Compound  Space group  System  Functional  Remark  Result  experiment
CeSnO$_{4}$  #123  -3% (001) biaxial strain  r2SCAN+D3(BJ)-ATM  -  volume 11.6 Å^3/atom  -
Mg$_{3}$Zr$_{2}$TiN$_{6}$  #12  -  optB88-vdW  -  computed band gap 0.81 eV  -
hexagonal Mn3Ge  P63/mmc  +2.4% biaxial strain in the (11-20) plane  r2SCAN  -  average DOS within approximately ±0.2 eV of the Fermi level 0.772 states/eV per atom; spin polarization P close to the Fermi level -40.79 %; highest spin moment of any atom 3.713 Bohr magnetons; strain-induced change in total energy 7.180 meV/atom; average in-plane stress (tensile positive) 3.222 GPa  unstrained Mn3Ge (D0_19, P63/mmc): ordered moment = 2.4 μB (for Mn, 77 K, composition Mn3.4Ge)
TaPt$_{2}$  #63  -  PBEsol  -  volume 15.9 Å^3/atom  volume = 15.90 Å³/atom (diffraction)
CsRb$_{2}$YI$_{6}$  #146  -  r2SCAN+D3(BJ)  -  mean high-frequency relative permittivity 2.834; directionally averaged long-wavelength refractive index 1.683; n$_{e}$ − n$_{o}$ -0.002  -
ordered InSe$_{2.5}$S$_{0.5}$  #1  uniaxially strained by +1% along [001]  r2SCAN+D3(BJ)  -  a 4.034 Å; b-axis length 6.904 Å; c 8.996 Å; crystal density 4.839 g/cm³; nearest-neighbor distance averaged over all atoms 2.432 Å; minimum first-shell coordination distance d$_{min}$ of In 2.483 Å  -
Mo$_{2}$Ag$_{2}$Cu  #107  uniaxially strained by +2.4% along [001]  PBEsol  -  average DOS within approximately ±0.2 eV of the Fermi level 0.696 states/eV per atom; strain-induced change in total energy 2.932 meV/atom; uniaxial stress σ (positive in tension) 2.844 GPa  -
Zr$_{2}$Se  #164  using the Zr$_{2}$S cell parameters  HSE12s  -  lowest q = 0 optical phonon frequency ν$_{opt}$ (minus sign if imaginary) 157.4 cm-1  -
BaRu2Sn2  I4/mmm  -  HSE06  -  computed band gap 0.00 eV  -
NaHgSbO$_{4}$  #82  -  r2SCAN  -  electron band mass 0.40 m0  -
In3GaP3As  Amm2  +2% biaxial strain in the (001) plane  HSE06  -  maximum distance from Ga to its first-shell neighbors 2.520 Å; ε$_{zz}$ (z normal to the (001) plane) -2.059 %  -
YPtGe$_{3}$  #107  -  PET-OMat-S (machine-learned potential)  without LO-TO splitting  ω$_{max}$(Γ) 247 cm-1  -
chalcopyrite MgSnAs$_{2}$  #122  -  PBE0@PBE  -  computed direct gap E$_{g}$,dir 1.765 eV  -
In$_{5}$GaP$_{4}$Sb$_{2}$  #21  -  r2SCAN  -  lowest q = 0 optical phonon frequency ν$_{opt}$ (minus sign if imaginary) 46.69 cm-1  -
Zn2Ge3O8  C2/m  -  r2SCAN+D3(BJ)-ATM  doubtful: it includes the strain energy of another functional's geometry  ΔH$_{f}$ -1.78 eV per atom  -
ZrSn$_{2}$S$_{5}$Se  #156  using the TiSn$_{2}$S$_{5}$Se cell parameters  MACE-MPA-0+D3(BJ) (machine-learned potential)  -  lowest q = 0 optical phonon frequency ν$_{opt}$ (minus sign if imaginary) 27.55 cm-1  -